First-principles data

## monoclinic germania (P2_1/c, No. 14)
r2SCAN+rVV10 results
theoretical lowest direct bandgap: 4.158 eV
experiment: GeO2 (rutile, P42/mnm): band gap 4.68 eV (10 K, optical absorption)

## Zn4S3Se (Pmm2)
DFT (PBEsol) results
theoretical lowest direct bandgap: 1.737 eV

## InGa2AlAs4 (Pmm2), +2.4% biaxial strain in the (100) plane, other dimensions held
M08-HX results
theoretical lowest direct bandgap: 3.287 eV

## tetragonal I4 K2 Se1 (I4/mmm, No. 139)
DD-r2SCANH results
theoretical lowest direct bandgap: 3.217 eV

## trigonal F2 O6 P2 Zr1 (P-3m1, No. 164), biaxially strained by +3% in the (0001) plane
B3LYP results
theoretical lowest direct bandgap: 5.874 eV

## trigonal Cd3 Hg1 Se6 Zn2 (P3m1, No. 156)
LC-ωPBE results
theoretical lowest direct bandgap: 5.747 eV

## tetragonal silver aluminium telluride (P-4m2, No. 115)
HSE06 hybrid DFT results
theoretical lowest direct bandgap: 1.434 eV
experiment: AgAlTe2 (I-42d): band gap 2.27 eV

## M'-type lutetium tantalate, biaxially strained by +1.2% in the (100) plane
r2SCAN meta-GGA results
theoretical lowest direct bandgap: 4.952 eV

## RbBrF2 (R-3m), -0.75% biaxial strain in the (0001) plane
HISS results
theoretical lowest direct bandgap: 5.554 eV

## AlSBr (C2/m), on the lattice of AlSCl
DFT-LDA results
theoretical lowest direct bandgap: 2.972 eV

## Ba3MoO6 (C2/m)
HSE06 hybrid DFT results
theoretical lowest direct bandgap: 3.721 eV

## rhombohedral ordered In0.6Al0.4P0.4As0.6 (R3m, No. 160)
HSE06 hybrid DFT results
theoretical lowest direct bandgap: 1.235 eV

## triclinic Ga1 In1 Mg1 S2 Te2 (P1, No. 1)
PBE0 results
theoretical lowest direct bandgap: 2.911 eV

## rhombohedral P1 Rb1 Sn1 (R3m, No. 160), at the lattice parameters of KSnP
GW (G0W0@PBE) results
theoretical lowest direct bandgap: 1.283 eV

## orthorhombic Al1 B1 N2 (Pmc2_1, No. 26)
optPBE-vdW results
theoretical lowest direct bandgap: 4.673 eV

## ZrGeO4 (I41md), on the lattice of ZrPbO4
MS1 results
theoretical lowest direct bandgap: 1.168 eV